Calculated properties

MoN4VZr2 (No. 99) by GGA-PBE → formation energy -1.10 eV per atom
GaInN2 (No. 123) by PW91 (remark: doubtful: it includes the strain energy of another functional's geometry) → formation energy 0.25 eV per atom
copper indium disulfide (No. 156) by PET-MAD-S 1.6 (machine-learned potential) → formation energy -0.58 eV per atom; vs experimental value: CuInS2 (I-42d): formation enthalpy = -222 kJ/mol, or -0.574 eV per atom (give or take 0.034, from 902 to 1,110 K, by Knudsen-cell mass spectrometry)
BiMn2InO6 (R3) by r2SCAN meta-GGA (remark: doubtful: it includes the strain energy of another functional's geometry) → formation energy -1.81 eV per atom